| Formula | Symmetry | Case | measured | Functional | Remark | Result |
|---|---|---|---|---|---|---|
| stannite-type Cu<sub>2</sub>ZnSnSe<sub>4</sub> | - | - | - | DFT-r2SCAN | - | bulk modulus K 64 GPa |
| Ag<sub>2</sub>HgGeSeS<sub>3</sub> | Pmn2<sub>1</sub> | start: r²SCAN, carriers: electrons | - | G0W0 from r2SCAN, with spin-orbit coupling where it matters, averaged at 300 K, over all directions | - | mean effective mass of conduction electrons from one-shot GW 0.141 m_0 |
| Nd<sub>2</sub>Co<sub>3</sub>Al<sub>9</sub> | Cmcm | - | - | DFT-r2SCAN | - | formation enthalpy -0.49 eV atom⁻¹ |
| Tb<sub>2</sub>OCl<sub>3</sub>(10-1) surface | C2/m | - | - | r2SCAN+rVV10 | - | specific surface energy 0.31 J m⁻² |
| Ba5Nb4O15 | P-3m1 | - | - | Boltzmann equation in r2SCAN | - | fraction of the phonon thermal conductivity carried by interband tunneling at 300 K (r2SCAN BTE) 19.65 %; κ<sub>L</sub> anisotropy (max/min) at 300 K from the r²SCAN phonon BTE 1.44; κ<sub>lat</sub> along the lowest-conductivity axis (T = 300 K, BTE, r²SCAN) 2.04 W/mK; mean ratio of phonon line width to phonon frequency at 300 K (DFT-BTE, r2SCAN) 2.77 %; r2SCAN direction-averaged lattice thermal conductivity κ<sub>L</sub> at 300 K 2.63 W/mK |
| zinc-blende CdSe | F-43m | - | CdSe (P63mc): hole mass = 0.6 m_e | a calculation of effective masses (r2SCAN on HSE06's structure, without spin-orbit coupling) | - | minimum energy spacing between the highest and second-highest valence bands near the band edge 0.00 eV; effective hole mass m<sub>h</sub>* along the direction of smallest mass 0.78 m_0; hole effective mass in the heaviest direction 0.78 m_0; absolute VBM offset between spin channels 0.00 eV; vertical energy spacing from the valence band edge to the next band below 0.00 eV |
| Ti<sub>4</sub>CrBi<sub>2</sub> | I4/mcm | - | - | r2SCAN+rVV10 | - | formation enthalpy -0.24 eV atom⁻¹ |
| kyawthuite (BiSbO<sub>4</sub>) | - | temperature: 300 | - | DFT-HSE06 | - | highest principal lattice thermal conductivity at 300 K from the Peierls–Boltzmann equation with the HSE06 hybrid functional 10.71 W/mK; directionally averaged lattice thermal conductivity κ<sub>L</sub> of the isotopically pure crystal at 300 K from the HSE06 phonon BTE 7.79 W/mK; four-phonon scattering fraction for heat-carrying phonons at 300 K (BTE, HSE06) 9.2 %; Λ<sub>50</sub> at 300 K (phonon BTE, HSE06) 31.7 nm; κ<sub>lat</sub> (a axis, 300 K, HSE06 BTE) 8.24 W/mK; lattice contribution to the thermal conductivity along b at 300 K (Boltzmann transport, HSE06 hybrid functional) 6.62 W/mK |
| La<sub>3</sub>RuIn | P6<sub>3</sub>/mmc | - | - | DFT-r2SCAN | - | volume per atom 30.1 Å³ per atom |
| In2Te2S | Cc | - | - | phonons at Γ and the response to a field (r2SCAN+rVV10) | - | static dielectric constant ε<sub>s</sub> (AMSET input) 12.3; effective POP energy 18 meV |
| NaInP2Se6 | P-31c | - | - | DFT-r2SCAN | - | formation enthalpy -0.53 eV atom⁻¹ |
| LaIn<sub>3</sub> | Pm-3m | without spin polarization | LaIn3 (AuCu3 type, Pm-3m): formation enthalpy = -209 kJ/mol (298 K, calorimetry) | DFT-r2SCAN | - | formation enthalpy -0.59 eV atom⁻¹ |
| orthorhombic CuS | Cmcm | - | CuS (hexagonal, P63/mmc): formation enthalpy = -53 kJ/mol | rev-vdW-DF2 | - | formation enthalpy -0.24 eV atom⁻¹ |
| B2 NiAl | Pm-3m | - | - | DFT-r2SCAN | - | charge-current spin polarization P<sub>j</sub> (majority spin positive) 0.00 %; smallest unscreened plasma frequency for any polarisation direction 7.34 eV; free-carrier plasma frequency along the direction where it is highest 7.34 eV; ρλ 7.3 10⁻¹⁶ Ω m²; best-axis ρλ product 7.3 10⁻¹⁶ Ω m²; ρ × λ (worst-case axis) 7.3 10⁻¹⁶ Ω m² |
| Y<sub>2</sub>Ag<sub>3</sub>(110) surface | I4/mmm | - | - | DFT-r2SCAN | - | work function Φ 3.55 eV |
| YBi(PO<sub>4</sub>)<sub>2</sub> | I-4m2 | - | - | DFT-HSE06 | - | computed smallest direct band-gap energy E<sub>g</sub>,dir 6.26 eV; bandgap calculated with spin–orbit coupling (SOC) 4.98 eV; mass per unit volume 5.39 g cm⁻³; energy relative to competing phases 24 meV atom⁻¹ |
| tetragonal Al$_{2}$BiS$_{4}$ | P4/nnc, No. 126 | - | - | perturbation theory (r2SCAN) | - | electronic relative permittivity ε<sub>el</sub> provided to AMSET 5.9 |
| SrYAgS3 | Cmcm | - | - | r2SCAN+rVV10 | - | formation enthalpy -1.87 eV atom⁻¹ |
| In<sub>3</sub>AsP<sub>2</sub>(33-1) surface | Cc | - | - | DFT-r2SCAN | - | specific surface energy 0.67 J m⁻² |
| Ag<sub>3</sub>In<sub>2</sub> | P-3m1 | - | - | DFT-r2SCAN | - | volume per atom 21.1 Å³ per atom |
| FePt<sub>8</sub> | I4/mmm | - | - | DFT-r2SCAN | - | formation enthalpy -0.17 eV atom⁻¹ |
| Y<sub>2</sub>ZrO<sub>5</sub> | Pnma | - | - | DFT-r2SCAN | - | formation enthalpy -3.77 eV atom⁻¹ |
| MgZn3S4 | P-43m | - | - | HSEsol | without LO-TO splitting | ω<sub>max</sub>(Γ) 369 cm-1 |
| FeSi2 | Cmce | - | - | DFT-r2SCAN | - | lattice contribution to the thermal conductivity at 300 K, maximized over direction (Boltzmann equation, r2SCAN functional) 27.23 W/mK; r2SCAN lattice thermal conductivity for 50 nm grains normalized to the bulk value at 300 K 49 % |
| HfTaC<sub>2</sub> | R-3m | - | Ta0.5Hf0.5C (alloy, rock salt, Fm-3m): density = 13.6 g/cm³ (X-ray diffraction) | DFT-r2SCAN | - | mass per unit volume 13.58 g cm⁻³; energy relative to competing phases -12 meV atom⁻¹; cohesive energy 8.32 eV atom⁻¹; D(E<sub>F</sub>) 0.27 per eV per atom |
| monoclinic DyP$_{2}$Pt$_{8}$ | C2/m, No. 12 | (20$\bar{1}$) surface plane | - | DFT-r2SCAN | - | work function Φ 5.33 eV |
| Hf<sub>6</sub>NiAl<sub>2</sub>(11-20) surface | P-62m | without spin polarization | - | DFT-r2SCAN | - | specific surface energy 2.05 J m⁻² |
| NaSnN | P6<sub>3</sub>mc | - | volume = 17.44 Å³/atom (220 K, diffraction) | HSE06+D3 | - | volume per atom 16.4 Å³ per atom |
| SiPN3 | P21 | - | - | Boltzmann equation in r2SCAN | - | fraction of the phonon thermal conductivity carried by interband tunneling at 300 K (r2SCAN BTE) 0.10 %; κ<sub>L</sub> anisotropy (max/min) at 300 K from the r²SCAN phonon BTE 1.12; κ<sub>lat</sub> along the lowest-conductivity axis (T = 300 K, BTE, r²SCAN) 105.97 W/mK; mean ratio of phonon line width to phonon frequency at 300 K (DFT-BTE, r2SCAN) 0.33 %; r2SCAN direction-averaged lattice thermal conductivity κ<sub>L</sub> at 300 K 112.5 W/mK |
| Ti<sub>5</sub>CN<sub>4</sub> | R-3m | - | - | r2SCAN+rVV10 | - | volume per atom 9.6 Å³ per atom |
| Sr<sub>3</sub>Cu<sub>2</sub>Si<sub>3</sub> | Cmcm | - | - | isotropic Eliashberg theory in r2SCAN | - | superconducting transition temperature from isotropic Eliashberg theory 0.4 K |
| Ti<sub>5</sub>O<sub>2</sub> | C2/m | - | - | r2SCAN+rVV10 | - | mass per unit volume 5.02 g cm⁻³; energy relative to competing phases 18 meV atom⁻¹; cohesive energy 6.07 eV atom⁻¹; D(E<sub>F</sub>) 0.47 per eV per atom |